Computed values

## GaVS4 [Cmmm], pressurized to 3 GPa
PBEsol results
atomic volume: 17.7 Å^3/atom

## Fe [Fm-3m]
r2SCAN+rVV10 results
remark: doubtful
compression modulus: 322 GPa
expt.: Fe (Im-3m): bulk modulus = 170 GPa (isothermal)

## Au4PbBi [F-43m], biaxial ε∥ = +1.6%, (001) plane
MACE-MPA-0 (machine-learned potential) results
E_strained − E_unstrained: 1.585 meV atom⁻¹
average in-plane stress (tensile positive): 0.692 GPa

## rhombohedral GeTe, biaxial ε∥ = +2.25%, (0001) plane
PET-OMAD-S (machine-learned potential) results
E_strained − E_unstrained: 5.813 meV atom⁻¹
average in-plane stress (tensile positive): 1.557 GPa

## CaF2-type PtAl2
WC results
ΔEf: -0.91 eV atom⁻¹
expt.: formation enthalpy = -252 kJ/mol (quoted from the de Boer and Pretorius compilations)

## InAlAsSb [P3m1]
PBE+D3(BJ) results
compression modulus: 53 GPa

## MgSiO3 [Ibam]
PBE results
ΔEf: -2.78 eV atom⁻¹
expt.: MgSiO3 (enstatite, Pbca): formation enthalpy = -1548.9 kJ/mol, or -3.2107 eV/atom (298 K)

## Na2CsS3 [Amm2]
PBE results
calculated density: 2.455 g/cm3
average nearest-neighbor distance ⟨dNN⟩: 2.594 angstrom
a-axis lattice constant: 5.801 angstrom
b lattice parameter: 14.44 angstrom
lattice parameter c: 8.883 angstrom
⟨d⟩ from the Cs site to its 6 NNs: 3.450 angstrom

## NbTi3O8 [C2/m], -1.2% uniaxial strain along [100]
MACE-MPA-0 (machine-learned potential) results
E_strained − E_unstrained: 0.585 meV atom⁻¹
σ (uniaxial, tension positive): -1.381 GPa

## KNaFe2F7 [Imm2]
PBE+U results
a-axis lattice constant: 7.425 angstrom
b lattice parameter: 11.00 angstrom
lattice parameter c: 7.725 angstrom

## Ge2Sc2Te5 [P-3m1], [1-100] axis strained uniaxially by +3%
rVV10 results
remark: doubtful
electron effective mass m*: 0.39 m_e

## CoNbO4 [Cmmm], pressurized to 5 GPa
WC results
mean density of states in a window of roughly ±0.2 eV centred on EF: 0.334 states/eV per atom

## GaAl2N3 [Cm], Cm chemical order, 44% hetero-pairs
PBE0@PBE results
computed lowest direct bandgap: 5.121 eV
expt.: GaAl2N3 (alloy, P63mc): band gap = 4.87 eV (film, optical transmittance and reflectance)

## In3Al4P3As4 [R3m], +1.6% biaxial strain in the (0001) plane
PET-OMAD-S+D3(BJ) (machine-learned potential) results
atomic volume: 23.8 Å^3/atom

## Zn2V2CrO8 [Cmce]
r2SCAN results
net spin moment: 0.31 Bohr magnetons per atom

## LiHfZr2 [Pmm2], +1.5% uniaxial strain along [001]
PBE results
computed bandgap energy: 0.00 eV

## LiMnSb2 [P4/nmm], at the lattice parameters of MgMnSb2
PBEsol results
computed bandgap energy: 0.00 eV

## CdHgSTe [P3m1], biaxial ε∥ = +2%, (0001) plane
Stillinger-Weber (force field) results
lowest zone-center optical phonon frequency (negative if imaginary): 55.33 cm⁻¹

## ScInO3 [R3c], pressurized to 9 GPa
PBEsol results
lowest zone-center optical phonon frequency (negative if imaginary): 147.7 cm⁻¹
average ε∞: 4.728
directionally averaged long-wavelength refractive index: 2.174
birefringence (ne − no): -0.080

## PbTi2SnO6 [P4/mmm], at 3 GPa
PBE results
atomic volume: 12.1 Å^3/atom

## HfVTe4 [P2/m]
rev-vdW-DF2 results
a-axis lattice constant: 6.552 angstrom
b lattice parameter: 3.791 angstrom
lattice parameter c: 6.613 angstrom
calculated density: 7.481 g/cm3
average nearest-neighbor distance ⟨dNN⟩: 2.771 angstrom
cell angle beta (conventional cell): 90.16 deg

## ε-TiO
GFN1-xTB (tight binding) results
atomic volume: 10.1 Å^3/atom
expt.: TiO (Fm-3m): volume = 9.11 Å³/atom (diffraction)

## Ba2SnTiO6 [Fm-3m], +2% biaxial strain in the (001) plane, other dimensions held
PET-OMAD-S (machine-learned potential) results
E_strained − E_unstrained: 11.69 meV atom⁻¹
average in-plane stress (tensile positive): 6.689 GPa

## HfMo2 [Fd-3m], +0.5% uniaxial strain along [110]
r2SCAN results
calculated density: 11.44 g/cm3
average nearest-neighbor distance ⟨dNN⟩: 2.818 angstrom
shortest center-to-vertex distance in the Hf coordination polyhedron: 3.121 angstrom
maximum first-shell bond length around hafnium: 3.275 angstrom
mean strain normal to the load axis: -0.168 %
expt.: unstrained HfMo2 (phase not stated): density = 11.5 g/cm³ (approximate)

## CdAl7 [P4/mmm]
PBEsol results
lowest zone-center optical phonon frequency (negative if imaginary): 92.31 cm⁻¹

## Mn5Fe5Si2C2 [Cmcm]
PBE results
maximum local spin moment: 2.290 μB

## Li2Fe2PAs [P4mm], spins antiparallel between neighbouring (110) planes
PBE results
mean density of states in a window of roughly ±0.4 eV centred on EF: 0.474 states/eV per atom
maximum local spin moment: 0.918 μB
E − EFM (reference started ferromagnetic): -16.66 meV per Fe atom

## Cs2AgCrF6 [P-3m1]
r2SCAN results
maximum local spin moment: 2.870 μB

## NaReO4 [I41/amd]
MACE-MPA-0 (machine-learned potential) results
lowest zone-center optical phonon frequency (negative if imaginary): -51.84 cm⁻¹

## FePtNi6 [P4/mmm], uniaxially strained by +1.5% along [001], zero transverse strain
EAM (force field) results
E_strained − E_unstrained: 1.699 meV atom⁻¹
σ (uniaxial, tension positive): 3.210 GPa

## RbF [Pm-3m]
PBE results
compression modulus: 29 GPa
expt.: RbF (Fm-3m): bulk modulus = 26.2 GPa

## HfSnS2Se2, two-dimensional (2D) nanosheet
HSE06 results
remark: doubtful
valence band maximum below the vacuum level: 6.61 eV